In the lab, TiCaO3 (Pnma) shows a band gap of 3.2 eV (powder, 295 K, UV-vis absorption). At the GW (G0W0@PBE) level, TiCaO3 (space group R3m, No. 160) shows a calculated E_g of 4.02 eV.
According to optB88-vdW, NaLi3Ta2Nb2O12 (space group Cm) (+1.5% biaxial strain in the (001) plane) has a calculated E_g of 3.55 eV.
At the rVV10 level, MoMnP2 (space group P-6m2, No. 187) (at 3 GPa) shows a calculated E_g of 0.00 eV.
According to GLLB-SC, Pb3S2Se (space group I4/mmm, No. 139) (+1.6% biaxial strain in the (001) plane) has a calculated E_g of 1.27 eV.
According to optB88-vdW, Nb3W4 (space group Cm) has a calculated E_g of 0.00 eV.
According to GW (G0W0@PBEsol), GeSi2O6 (space group C2, No. 5) has a calculated E_g of 7.63 eV.
Experimentally, ScYO3 (phase not stated) has a band gap of 5.8 eV (film, co-sputtered on Ge). According to HSE06+D3(BJ), ScYO3 (space group R-3c) (on the lattice of ScLuO3) has a calculated E_g of 5.18 eV.
Experiment gives unstrained PbSe0.5Te0.5 (alloy, Fm-3m) a band gap of 0.3 eV (300 K, optical gap). At the revPBE level, Pb2SeTe (space group R-3m) (-1% biaxial strain in the (0001) plane) shows a calculated E_g of 0.41 eV.
According to DFT-PBE, InZn (space group P-6m2, No. 187) has a calculated E_g of 0.00 eV.
At the MS2 level, L21 SnNiCu2 shows a calculated E_g of 0.00 eV.
According to DFT-r2SCAN, Mo2W2S3Se5 (space group P3m1, No. 156) (at 2 GPa) has a calculated E_g of 0.59 eV.
According to DFT-r2SCAN, L21 SnFe2Ti (-0.5% biaxial strain in the (001) plane) has a calculated E_g of 0.36 eV.
According to DFT-PBE, Sn2RbTlI6 (space group P4/mmm, No. 123) (on the lattice of CsRbSn2I6) has a calculated E_g of 0.49 eV.
At the optB88-vdW level, Ni2Pd3PtSi3 (space group Amm2, No. 38) (+2% uniaxial strain along [001]) shows a calculated E_g of 0.00 eV.
At the DFT-PBE level, a nanosheet of SnSe2 (+2.4% biaxial strain in its plane) shows a calculated E_g of 0.87 eV.
At the HSE06@PBE level, Hf5SiN8 (space group R-3m) shows a calculated E_g of 2.24 eV.
According to DFT (LDA), KCdBi (space group P4/nmm) (on the lattice of KMgBi) has a calculated E_g of 0.00 eV.
At the DFT-r2SCAN level, RuNi (space group P4/mmm) shows a calculated E_g of 0.00 eV.
At the rev-vdW-DF2 level, Al3NiW (space group I4mm, No. 107) (at 2.5 GPa) shows a calculated E_g of 0.00 eV.
At the DFT (LDA) level, MoWS3Te (space group P3m1, No. 156) (+2% biaxial strain in the (0001) plane) shows a calculated E_g of 0.15 eV.
As measured, TiO2 (anatase, I41/amd) has a band gap of 3.18 eV. According to DFT-PBEsol, TiO2 (space group P6_222, No. 180) has a calculated E_g of 3.43 eV.
Experiment gives unstrained GaSe (R3m) a band gap of 2.1 eV (Photoluminescence). At the HSEsol level, γ-GaSe (+3% biaxial strain in the (0001) plane, other dimensions held) shows a calculated E_g of 0.91 eV.
In experiments on BiI (C2/m), the band gap is 0.09 eV (ARPES). At the PBE+D3(BJ) level, beta-BiI (space group C2/m) shows a calculated E_g of 0.57 eV.
At the DFT-PBE level, Ca2CoReO6 (space group I4/m) shows a calculated E_g of 0.00 eV.